formula  symmetry  system  functional  remark  result  lab value
ordered In0.5Ga0.5As0.25Sb0.75  Pmm2, no. 25  under biaxial strain of +2% in the (100) plane, other dimensions fixed  r²SCAN  without LO-TO splitting  maximum zone-center phonon frequency (no LO-TO splitting) 216 cm-1  -
SrSnP2O8  P-3  -  r²SCAN  -  effective mass of electrons 0.61 m_e  -
YbNi4Cd  F-43m, no. 216  -2% biaxial strain parallel to (111)  HSE  -  volume 14 A^3/atom  -
CoSnCl5F  P1, no. 1  under an applied pressure of 0.5 GPa  r2SCAN+rVV10  -  largest single-site spin moment (m_max) 2.601 μB  -
InGa5P3As3  P3m1  -  r²SCAN  -  harmonic mean of the directional hole effective masses 0.259 m_e  -
SrMgAu2Sn  I-4m2, no. 119  -  r²SCAN  -  lowest zone-center optical phonon frequency (negative if imaginary) 52.21 cm-1  -
Cu2ZnI4  I-42m, no. 121  -  BLYP  -  volume 36 A^3/atom  -
BaSrAsBr  R3m, no. 160  -  GGA-PBEsol  doubtful  harmonic mean of the directional hole effective masses 1.490 m_e  -
SrScPt2Ga4  Amm2, no. 38  -  GGA-PBEsol  without LO-TO splitting  maximum zone-center phonon frequency (no LO-TO splitting) 232 cm-1  -
GaIn4P2As3  Imm2  +3% biaxial strain in the (001) plane  HSE  -  volume 27 A^3/atom  -
SnCoGe  F-43m, no. 216  -  r2SCAN+rVV10  -  volume 17 A^3/atom  -
InTaO4  I41/a  -  GGA-PBEsol  -  volume 11 A^3/atom  InTaO4 (P2/c): volume 11.98 Å³/atom (diffraction)
YScZnNi  F-43m  -  r²SCAN  -  computed energy band gap 0.0 eV  -
BaMg2Sb2  I4/mmm, no. 139  -  GGA-PBEsol  -  volume 30 A^3/atom  BaMg2Sb2 (P-3m1): volume 31.92 Å³/atom (diffraction)
Ca3Cd2Al  P4/mmm, no. 123  -  LDA  -  volume 25 A^3/atom  -
ordered YAl0.5Ga0.5N2  C2/m, no. 12  -  DD-RSH-CAM  -  computed energy band gap 2.4 eV  -